PdSbTe [P213]; PBEsol; volume 23.2 Å³/atom [expt.: volume = 23.27 Å³/atom (diffraction)]
CaPbO2 [#129]; r²SCAN; density 7.03 g/cm³; cohesive energy 4.78 eV/atom